Computed values

| compound | space group | case | experiment | theory | remark | top zone-centre optical mode [1/cm] |
|---|---|---|---|---|---|---|
| NiCu<sub>4</sub> | I4/m, #87 | +2.4% equibiaxial strain in (001) | - | HSE06 | without LO-TO splitting | 220 |
| Ag<sub>3</sub>PSe<sub>4</sub> | Pmn2<sub>1</sub>, #31 | - | - | r2SCAN | without LO-TO splitting | 418 |
| MgO (magnesia) | P3m1, #156 | +3.6% shear deformation between [1-100] and [11-20] | unstrained MgO (rocksalt, Fm-3m): highest zone-centre phonon 396 cm⁻¹ (single crystal, 300 K, infrared spectroscopic ellipsometry) | PBEsol | without LO-TO splitting | 659 |
| Al<sub>5</sub>N<sub>2</sub>P<sub>2</sub>As | Imm2, #44 | constrained to the Ga<sub>5</sub>N<sub>2</sub>P<sub>2</sub>As lattice | - | r2SCAN | without LO-TO splitting | 572 |
| Al3Sb2As | Cm | - | - | PBEsol | without LO-TO splitting | 344 |
| Cu3Ga2 | C2/m | - | - | PET-OMAD-S (machine-learned potential) | without LO-TO splitting | 209 |
| PtPd<sub>2</sub> | Cmcm, #63 | -3% [001] uniaxial strain | - | r2SCAN | without LO-TO splitting | 217 |
| LiGeNO | R3m, #160 | - | - | PBEsol | without LO-TO splitting | 779 |
| Y<sub>2</sub>PtCd | Fm-3m, #225 | - | - | LDA | without LO-TO splitting | 166 |
| ScAuAg | I4mm, #107 | uniaxially strained by +2% along [110], zero transverse strain | - | PBEsol | without LO-TO splitting | 218 |
| Nb2Os3Sn2 | R3m | - | - | PBEsol | without LO-TO splitting | 222 |
| VNb<sub>3</sub> | P4/mmm, #123 | - | - | HSE12 | without LO-TO splitting | 226 |
| InGaPAs | Pmm2, #25 | - | - | PET-OMAD-S (machine-learned potential) | without LO-TO splitting | 330 |
| PdAg<sub>2</sub> | P-3m1, #164 | - | - | LDA | without LO-TO splitting | 198 |
| In<sub>2</sub>TiO<sub>5</sub> (indium titanate) | Cmcm, #63 | - | - | r2SCAN | without LO-TO splitting | 790 |
| MgCdSTe | P3m1 | - | - | r2SCAN | without LO-TO splitting | 345 |
| TaGe | Fm-3m, #225 | - | - | r2SCAN | without LO-TO splitting | 237 |
| Ca2AuAs | R3m | - | - | PBEsol | without LO-TO splitting | 229 |
| GdGa<sub>3</sub>O<sub>6</sub> | R3, #146 | +2.4% [0001] uniaxial strain | - | r2SCAN | without LO-TO splitting | 683 |
| IrPt | Pmma, #51 | - | - | r2SCAN | without LO-TO splitting | 186 |
| Nb<sub>2</sub>Ni<sub>3</sub>RhAl<sub>6</sub> | I4mm, #107 | at p = 5 GPa | - | PET-MAD-S 1.6 (machine-learned potential) | without LO-TO splitting | 386 |
| ZnGa<sub>2</sub>SiAs<sub>4</sub> | I-42m, #121 | - | - | r2SCAN | without LO-TO splitting | 385 |
| indium(III) antimonide-IV | Cmcm, #63 | uniaxially strained by +2.4% along [100], zero transverse strain | unstrained InSb (F-43m): highest zone-centre phonon 184.8 cm⁻¹ | r2SCAN | without LO-TO splitting | 163 |
| HfTe<sub>2</sub> (hafnium ditelluride) | P6<sub>3</sub>mc, #186 | constrained to the TiTe<sub>2</sub> lattice | - | rVV10 | without LO-TO splitting | 192 |